Simulation summary

1. BeZr6I12 (space group R-3), interstitial H: the study of a defect (r2SCAN+rVV10, against HSE06's band edges) defect formation energy for a midgap Fermi level, minimized over the allowed atomic chemical potentials 0.44 eV
2. HfCd2B (space group P-3m1): r2SCAN, with faces that a learned potential relaxed and DFT didn't nanoparticle formation energy ΔE_f at a size of 5 nm, using slab models relaxed only with a machine-learned interatomic potential -0.229 eV per atom
3. Ni2RuZnGa2 (space group Amm2), (001) face: BEEF-vdW, on RPBE's structures BEEF-vdW hydrogen adsorption energy E_ads -0.29 eV, E_ads of CH3 (BEEF-vdW) 0.79 eV, ΔΔE_ads(H − CH3) from DFT with BEEF-vdW -1.08 eV
4. delafossite AgAlO2 (space group R-3m): DFT-HSE06 calculated minimum direct energy gap 4.16 eV
5. CoSn17Se35F (space group Cm): r2SCAN+rVV10 magnetic moment per atom 0.00 μB per atom
6. BaMg2(SO4)3 (space group R-3c), (11-20) face: DFT-r2SCAN specific surface energy 0.57 J m-2
7. 0.7-µm-thick AlGaAs2 layer doped at 5 × 10¹⁵ cm⁻³: DFT-PBEsol mixing energy relative to the binary end members 4.4 meV per atom
8. YSbTe (space group I4/mmm): r2SCAN+rVV10 mass per unit volume 6.68 g/cm3, formation energy ΔE_cp relative to the most competing phases 24 meV per atom, cohesive energy 4.50 eV per atom, density of states at the Fermi energy 0.13 per eV per atom
9. BaPtSi3 (space group I4mm), (100) face: DFT-PBE specific surface energy 0.79 J m-2
10. YBiO4 (space group C2/c): r2SCAN+rVV10 magnetic moment per atom 0.00 μB per atom
11. ThPt2 (space group Fd-3m), (100) face: RPBE dissociative chemisorption energy of CH4 with fragments on neighbouring sites at the RPBE level -0.13 eV
12. Sr2CuO2Br (space group R-3m), (0001) face: r2SCAN+rVV10 (remark: may be polar) specific surface energy 1.53 J m-2
13. Na2Si2O5 (space group P21/c): DFT-r2SCAN mean atomic volume 12.9 A^3/atom; vs lab value: volume = 13.09 Å³/atom (diffraction)
14. TbRh2Si2 (space group I4/mmm), (001) surface: DFT-r2SCAN specific surface energy 1.68 J m-2
15. RbAl(HPO3)2 (space group P-3m1): DFT-r2SCAN calculated electronic band gap 5.17 eV
16. SrAuSi (space group P213): DFT-r2SCAN enthalpy of formation -0.68 eV per atom
17. ThS2Cl2 (space group C2/m): HSE06+D3 mean atomic volume 26.9 A^3/atom
18. BaPd2As2 (space group P4/mmm): DFT-r2SCAN enthalpy of formation -0.85 eV per atom
19. BaY2MgO5 (space group Immm): NEVPT2 Ni(II) ³T2 crystal-field band energy 1.08 eV, d–d excitation energy to the ³T_1(F) state of nickel(II) 2.11 eV, Ni²⁺ ³A_2 → ³T_1(P) transition energy 3.67 eV
20. KPt3 (space group Pm-3m), spin polarization neglected: r2SCAN+rVV10 mass per unit volume 15.13 g/cm3, cohesive energy 4.44 eV per atom, density of states at the Fermi energy 0.765 per eV per atom
21. Ge_(1−x)Si_x (x = 10%) doped with 10^20.3 cm⁻³ Ga and grown at 900 °C: our DFT code (r2SCAN) log₁₀ of the valence-band hole concentration in cm⁻³ 20.30, acceptor level above the valence band maximum 0.0116 eV, common logarithm of the solubility per cubic centimeter 20.92
22. Rb2Cu9S6 (space group Pm): DFT-r2SCAN mean atomic volume 18.6 A^3/atom
23. HfCoGa5 (space group P4/mmm): DFT-PBE enthalpy of formation -0.34 eV per atom
24. RuB2 (space group Pmmn): DFT-r2SCAN mass per unit volume 7.58 g/cm3, formation energy ΔE_cp relative to the most competing phases -14 meV per atom, cohesive energy 6.54 eV per atom, density of states at the Fermi energy 0.18 per eV per atom; vs lab value: density = 7.567 g/cm³ (X-ray)
25. SrAlBS4 (space group P4/nbm): DFT-PBE mean atomic volume 21.6 A^3/atom
26. Ba2Rh5B4 (space group C2/m), (100) face: DFT-r2SCAN (remark: perhaps lowered by a distortion) specific surface energy 0.92 J m-2
27. MgZrN2 (space group R-3m): DFT-r2SCAN magnetic moment per atom 0.00 μB per atom
28. zeolitic SiGeO4 (IZA code STF) under 6 bar at 345 K, N2 containing 5% Cl2: VASP (PBE-D3) separation selectivity 66.0
29. HfO2: polar orthorhombic HfO2 with 1 C and 3 Si added, and 3 Hf removed, structure 4134d1: DFT-r2SCAN energy referenced to the starting point -1.29 eV
30. SiO2: α-quartz with 2 H added, in charge state +2, structure 267abf: our DFT code (PBEsol) energy referenced to the starting point -0.85 eV
31. Tl2Ge2S3 (space group R-3m): r2SCAN+rVV10 magnetic moment per atom 0.00 μB per atom
32. Pt3Sn/Pt(111) at +1.5% strain, 150 °C: RPBE energies in a Boltzmann average over cells with 0 to 3 CO CO surface coverage 0.25 ML